HgBe4SSe4 (R3m) | PET-OMAD-S (machine-learned potential) (remark: without LO-TO splitting) | highest zone-center phonon 608 cm⁻¹
Sc2Ba3S6 (I4/mmm) | r2SCAN+D3(BJ) (remark: without LO-TO splitting) | highest zone-center phonon 415 cm⁻¹
hexagonal Pd2Ge (P-62m), +3.6% shear strain between [0001] and [11-20] | GGA-PBEsol (remark: without LO-TO splitting) | highest zone-center phonon 253 cm⁻¹
GaNi2Mn (P4/mmm) | SevenNet-0 (machine-learned potential) (remark: doubtful: it relaxed to a cell whose proportions differ from the given one's by over 8%; without LO-TO splitting) | highest zone-center phonon 223 cm⁻¹
GaAu2Y3 (P4/mmm), ε = +1.5% along [100], all other strain components zero | MACE-MPA-0 (machine-learned potential) (remark: without LO-TO splitting) | highest zone-center phonon 141 cm⁻¹
InRhF6 (R-3) | HSE (remark: without LO-TO splitting) | highest zone-center phonon 629 cm⁻¹
SnCoMnTi (F-43m), (001)-plane biaxial strain: +3%, cell clamped out of plane | HSE (remark: without LO-TO splitting) | highest zone-center phonon 273 cm⁻¹
Ga6AlP3Sb4 (R3m) | PET-OMAD-S (machine-learned potential) (remark: without LO-TO splitting) | highest zone-center phonon 349 cm⁻¹
NiSi (P4/nmm), lattice parameters set to PdSi values | HSE (remark: without LO-TO splitting) | highest zone-center phonon 287 cm⁻¹; vs expt.: NiSi (Pnma): highest zone-centre phonon = 398 cm⁻¹ (film, Raman scattering at room temperature)
ordered In0.75Ga0.25Sb0.25As0.75 (Amm2) | DFT-LDA (remark: without LO-TO splitting) | highest zone-center phonon 238 cm⁻¹
BiGeTe2 (R-3m) | vdW-DF2 (remark: without LO-TO splitting) | highest zone-center phonon 114 cm⁻¹
FrInO2 (I-42d) | GGA-PBEsol (remark: without LO-TO splitting) | highest zone-center phonon 657 cm⁻¹
RhRuZr2 (Fm-3m) | r²SCAN (remark: without LO-TO splitting) | highest zone-center phonon 207 cm⁻¹
PbFe3Si2 (P-6m2) | r²SCAN (remark: without LO-TO splitting) | highest zone-center phonon 317 cm⁻¹
HgGeF6 (R-3m), lattice parameters set to HgHfF6 values | r²SCAN (remark: doubtful: it relaxed to a cell whose proportions differ from the given one's by over 8%; without LO-TO splitting) | highest zone-center phonon 690 cm⁻¹
perovskite FeSrO3 | r²SCAN (remark: without LO-TO splitting) | highest zone-center phonon 537 cm⁻¹; vs expt.: highest zone-centre phonon = 559 cm⁻¹ (cubic perovskite, 300 K, far-infrared ellipsometry)